Simulation summary

Formula & Symmetry & System & experimental value & Method & Remark & Result \\
\hline
Bi3Sb3Se4S2 & P3m1 & at 3 GPa & - & r2SCAN+D3(BJ) & - & a-axis length 4.049 Å; c-axis lattice parameter 22.10 Å; theoretical density 7.262 g/cm³; avg. NN distance r_NN 2.814 Å; shortest Se–neighbor distance in the first coordination shell 2.795 Å; largest Se–ligand distance in the first coordination shell 3.038 Å \\
orthorhombic Ge3Si11 & Imm2, No. 44 & 6 GPa & - & GGA-PBEsol & - & V/N 19.4 Å³/atom \\
rhombohedral gallium phosphide (GaP) & R-3m, No. 166 & biaxial ε_∥ = -1.5%, (0001) plane & unstrained GaP (F-43m): smallest direct gap = 2.78 eV (E0 end point of the alloy series) & WC & - & calculated direct gap E_g,dir 1.272 eV \\
tetragonal ordered Hf0.5Ti0.5O2 & P-4m2, No. 115 & - & - & PBEsol+U & - & V/N 10.3 Å³/atom \\
trigonal ordered In0.75Ga0.25Se & P3m1, No. 156 & uniaxially strained by -1% along [0001] & - & PBE+D3 & doubtful: the gap is so narrow that the bands may be inverted & CBM effective mass 0.06 m0 \\
MnCo2Pt3Ni2 & P4mm & - & - & MACE-MPA-0 (machine-learned potential) & - & enthalpy of formation -0.07 eV per atom \\
PbSb2Te4 & - & sheet & - & GGA-PBEsol & - & calculated band gap 0.72 eV \\
tetragonal ordered CdS0.5Se0.5 & P-4m2, No. 115 & biaxial ε_∥ = -1.5%, (110) plane & - & HSE06@PBE & - & calculated band gap 1.50 eV \\
CrSBr & - & sheet & - & HSE06 hybrid DFT & - & calculated band gap 2.02 eV \\
tetragonal Mo-Co compound Mo3Co & P4/mmm, No. 123 & - & - & GGA-PBEsol & - & net spin moment 0.44 μ_B/atom \\
monoclinic ordered Sn0.5Ge0.5Se0.25S0.25Te0.5 & Pm, No. 6 & biaxial ε_∥ = +3%, (001) plane & - & rev-vdW-DF2 & - & V/N 28.4 Å³/atom \\
WZ InP & - & - & - & r2SCAN meta-GGA & - & wavenumber of the lowest-lying optical phonon at the Brillouin zone centre (negative if imaginary) 54.35 cm^-1 \\
gamma-AlH3 & - & uniaxially strained by +2% along [100] & unstrained AlH3 (R-3c): optical gap = 3.72 eV (powder, UV-vis diffuse reflectance absorption edge) & HSE06@PBE & - & calculated band gap 4.18 eV \\
hexagonal Mg-Mn-Ni compound Mg2MnNi & P6_3cm, No. 185 & - & - & GGA-PBE & - & a-axis length 7.650 Å; c-axis lattice parameter 7.710 Å \\
tetragonal cesium copper bismuth iodide (Cs2CuBiI6) & P4/mmm, No. 123 & - & - & DFT-LDA & doubtful & N(E) within ~0.2 eV of E_F 0.195 states/eV per atom \\
InVS2Se2 & Cm & +0.75% uniaxial strain along [001] & - & DFT-LDA & - & N(E) within ~0.2 eV of E_F 0.323 states/eV per atom; spin polarisation near the Fermi level 55.32 %; maximum site-projected spin moment 2.018 Bohr magnetons \\
GaWN2 & P63/mmc & - & - & WC & - & N(E) within ~0.4 eV of E_F 0.351 states/eV per atom \\
orthorhombic W3NbGeSi7 & Imm2, No. 44 & - & - & GGA-PBEsol & - & V/N 13.8 Å³/atom \\
monoclinic tantalum tin selenide (TaSnSe4) & P2/m, No. 10 & lattice fixed to that of TaPtSe4 & - & rev-vdW-DF2 & - & avg. NN distance r_NN 2.594 Å; average of the 6 shortest interatomic distances from the Sn site 2.708 Å \\
trigonal calcium tin molybdenum oxide (CaSnMoO6) & P312, No. 149 & - & - & SevenNet-0 (machine-learned potential) & - & wavenumber of the lowest-lying optical phonon at the Brillouin zone centre (negative if imaginary) 63.44 cm^-1 \\
monoclinic hafnium zirconium nitride (HfZr2N3) & C2/m, No. 12 & - & - & GGA-PBE & - & theoretical density 9.327 g/cm³; avg. NN distance r_NN 2.272 Å \\
hexagonal barium tantalum sulfide (BaTaS3) & P6_3/mmc, No. 194 & - & - & r2SCAN+D3(BJ)-ATM & - & N(E) within ~0.2 eV of E_F 0.251 states/eV per atom \\
monoclinic Ni-Cu-Sn compound Ni3Cu3Sn2 & Pm, No. 6 & 9 GPa & - & GGA-PBE & - & largest Ni–ligand distance in the first coordination shell 2.805 Å; ΔV/V_0 -5.568 % \\
monoclinic ordered Sn0.5Ge0.5S2 & P2/m, No. 10 & applied [010]–[001] shear of +6.75% & - & DFT-LDA & - & CBM effective mass 0.33 m0 \\
orthorhombic Nb2CSi & Pmmn, No. 59 & 12 GPa & - & GGA-PBE & - & N(E) within ~0.2 eV of E_F 0.573 states/eV per atom \\
AlPb2NbO6 & I4mm & Amm2 order with 100% unlike pairs & - & rev-vdW-DF2 & doubtful: it includes the strain energy of another functional's geometry & enthalpy of formation -2.35 eV per atom \\
Ti3CN2 & C2/m & - & - & GGA-PBEsol & - & enthalpy of formation -1.64 eV per atom \\
trigonal lanthanum lutetium oxide (LaLuO3) & P3m1, No. 156 & biaxial ε_∥ = +0.8%, (0001) plane & - & MACE-MPA-0 (machine-learned potential) & - & wavenumber of the lowest-lying optical phonon at the Brillouin zone centre (negative if imaginary) 81.11 cm^-1 \\
RbOH & Cmcm & -1% biaxial strain in the (001) plane & - & PBE0@PBE & - & calculated direct gap E_g,dir 5.467 eV \\
O3-type NaCrS2 & R-3m & -3% biaxial strain in the (0001) plane & unstrained NaCrS2 (O3-type layered, rhombohedral, R-3m): ordered moment = 3 μB (for Cr, quoted experimental value) & r2SCAN meta-GGA & - & maximum site-projected spin moment 2.808 Bohr magnetons; strain energy 17.91 meV per atom; average of the two in-plane principal stresses (tension taken as positive) -5.286 GPa \\
rock-salt AgCl & Fm-3m & - & band gap = 3.2 eV (298 K) & GW (G0W0@PBE) & - & calculated band gap 2.27 eV \\
orthorhombic Fe-Co compound FeCo3 & Pmm2, No. 25 & biaxial ε_∥ = -1%, (001) plane & - & CHGNet 0.3.0 (machine-learned potential) & - & V/N 10.8 Å³/atom \\